Calculated properties

tetragonal Sr₂ZrSnO₆ [P4/mcc]; LAK (remark: doubtful); hole effective mass m_h* harmonically averaged over directions 2.082 m_e
tetragonal ordered Al₀.₅Ga₀.₅As [P4̄m2], at the lattice parameters of AlGaP₂; GW (G0W0@PBE); calculated bandgap energy 1.86 eV
tetragonal ordered CuCl₀.₈Br₀.₂ [I4/mmm]; GFN1-xTB (tight binding); lowest zone-centre optic mode frequency (negative when imaginary) 39.82 cm⁻¹
hexagonal MgZnNF [P6̄m2], -2% isotropic strain within the (0001) plane; SevenNet-0 (machine-learned potential) (remark: without LO-TO splitting); ω_max(Γ) 457 cm⁻¹
Ge3Si3N8 [Pm], -2.4% biaxial strain in the (100) plane; DFT-PBE; unit cell dimension a 7.979 Å; b-axis length 2.953 Å; unit-cell edge length c 7.714 Å; crystallographic density D_x 4.309 g/cm3; mean distance to the closest neighbouring atom 1.765 Å; distance from silicon to the closest atom in its first coordination shell 1.733 Å
rhombohedral Y₅Al₂N₇ [R3̄m]; PET-MAD-S 1.6 (machine-learned potential); G_VRH 96.95 GPa; modulus of elasticity (Hill average) 244.5 GPa; elastic constant C11 289.2 GPa; elastic constant C12 134.5 GPa; elastic constant C13 80.40 GPa; elastic constant C33 367.0 GPa
orthorhombic Mn₂OTe [Pmm2]; PET-OMat-S (machine-learned potential) (remark: doubtful: it relaxed to a cell whose proportions differ from the given one's by over 8%); atomic volume 21.1 A^3/atom
monoclinic Bi₂RuFeO₆ [C2/m], under an applied pressure of 1.5 GPa; AM05; net spin moment 0.46 μB per atom
tetragonal ordered In₀.₅Al₀.₅N [P4/mmm]; MACE-MPA-0 (machine-learned potential); formation energy from the elements -0.25 eV/atom
rhombohedral Mg₂HfGeO₆ [R3]; vdW-DF-cx; calculated minimum direct band gap 3.839 eV
trigonal Pd₃AgCuIn [P3m1], at the lattice parameters of Ni₃AgCuIn; DFT-PBEsol; near-Fermi-level density of states (DOS, window half-width ≈ 0.2 eV) 0.320 states/eV per atom
cubic tellurium (Te) [Pm3̄m], -2.4% isotropic strain within the (001) plane; PET-OMAD-S (machine-learned potential); strain energy per atom 10.58 meV atom⁻¹; average in-plane stress (σ_xx + σ_yy)/2 (tensile > 0) -2.535 GPa
monoclinic ordered WSe₁.₂₅Te₀.₇₅ [Pm]; rev-vdW-DF2; unit cell dimension a 5.859 Å; b-axis length 3.391 Å; unit-cell edge length c 13.63 Å; crystallographic density D_x 9.281 g/cm3; mean distance to the closest neighbouring atom 2.593 Å; interaxial angle β in the conventional cell 90.85 °
rhombohedral NiAg [R3̄m]; EAM (force field); lowest zone-centre optic mode frequency (negative when imaginary) 94.14 cm⁻¹
tetragonal Sc₂ZnPb [P4/mmm]; DFT-PBEsol; near-Fermi-level density of states (DOS, window half-width ≈ 0.2 eV) 0.644 states/eV per atom; average electron speed at the Fermi level 3.151 10⁵ m/s
orthorhombic Sc₅In₂N₇ [Immm]; PET-OMAD-S (machine-learned potential) (remark: without LO-TO splitting); ω_max(Γ) 633 cm⁻¹
monoclinic ordered Zr₀.₅Hf₀.₅O₂ [P2₁]; GLLB-SC; calculated bandgap energy 6.75 eV
orthorhombic In₃GaNAs₃ [Pmm2]; PET-OMAD-S (machine-learned potential); formation energy from the elements -0.07 eV/atom
rhombohedral B₂Al₅P₂As₅ [R3m]; PET-MAD-S 1.6 (machine-learned potential); elastic constant C44 47.86 GPa; Voigt-Reuss-Hill Poisson ratio ν_VRH 0.239; empirically estimated Vickers hardness 7.904 GPa; speed of sound (longitudinal, polycrystalline) 6.531 km/s; S-wave velocity of the polycrystalline material 3.822 km/s; Debye temperature from elastic wave velocities 467.7 K
B2 CoFe [Pm3̄m], uniaxial [110] strain of -1%; RPBE; atomic volume 11.9 A^3/atom; vs experiment: unstrained CoFe (Pm-3m): volume 11.66 Å³/atom (diffraction)
monoclinic Ru₄PdNi₃Si₄ [Pm]; DFT-r2SCAN; unit cell dimension a 5.234 Å; b-axis length 3.932 Å; unit-cell edge length c 7.247 Å; crystallographic density D_x 8.928 g/cm3; mean distance to the closest neighbouring atom 2.362 Å; interaxial angle β in the conventional cell 94.70 °
trigonal TiNb₂Mo₃N₆ [P3m1], +2.25% shear, axes [112̄0] and [11̄00]; DFT-r2SCAN; mean distance to the closest neighbouring atom 2.170 Å; distance from titanium to the closest atom in its first coordination shell 2.111 Å; distance from titanium to the furthest atom in its first coordination sphere 2.147 Å
orthorhombic Y₃BiO₄Se₂ [Amm2], +0.5% isotropic strain within the (010) plane; r2SCAN+rVV10 (remark: doubtful: the k-points may have missed a band edge, or a crossing of bands); hole effective mass m_h* harmonically averaged over directions 0.738 m_e
rhombohedral indium(III) phosphide (InP) [R3̄m]; SevenNet-l3i5 (machine-learned potential); atomic volume 27.1 A^3/atom; vs experiment: InP (F-43m): volume 25.03 Å³/atom (diffraction)